DFT results

Crystal	Symmetry	Case	Method	Bulk modulus B0 [GPa]	experimental value
rock-salt strontium oxide	-	at 6 GPa	PBEsol	120	SrO (Fm-3m): bulk modulus = 91 GPa (powder, high-pressure X-ray diffraction)
NiAs-type PtSb	P63/mmc	-	r²SCAN	138	-
B1 zirconium carbide	-	-	r²SCAN	231	bulk modulus = 226 GPa (initial value from lattice parameter compression, shock-based marker pressure scale, high-pressure X-ray diffraction)
ZB gallium arsenide	-	at 2 GPa	PBEsol	79	GaAs (zincblende, F-43m) at ambient pressure: bulk modulus = 75.5 GPa (300 K)
CdZnS2	P-4m2	-1.2% biaxial strain in the (001) plane	PBEsol	73	-
Heusler Ga2IrLi	-	at 12 GPa	PET-OMAD-S (machine-learned potential)	185	-
face-centered cubic hafnium	-	-	PBEsol	109	Hf (hexagonal, P63/mmc): bulk modulus = 110 GPa
B1 tantalum carbide	-	-	PBEsol	346	bulk modulus = 330 GPa